Calculations on Cs2HgBr in Cmcm, #63 with HSEsol yield a volume per atom of 49.4 Å^3/atom.
With PBEsol, we obtain for TiCoSi in P4/nmm (at 10 GPa) a volume per atom of 12.3 Å^3/atom.
With HSE06, we obtain for Hf2WAl3 in R-3m (+1.5% uniaxial strain along [0001]) a volume per atom of 17.6 Å^3/atom.
Calculations on Cd5SSe3Te in R3m, #160 (-2.4% [11-20] uniaxial strain) with PBEsol yield a volume per atom of 28.3 Å^3/atom.
With r2SCAN, we obtain for C54 titanium disilicide a volume per atom of 14.0 Å^3/atom. In the lab, it shows a volume of 14.14 Å³/atom (diffraction).
With r2SCAN, we obtain for La2NiSb in Amm2, #38 a volume per atom of 27.8 Å^3/atom.
With PBEsol, we obtain for Sr2HfTe4 in Pbam a volume per atom of 33.6 Å^3/atom.
Calculations on Cs3KRb2Au3Br3 in Cm, #8 with PBEsol yield a volume per atom of 42.2 Å^3/atom.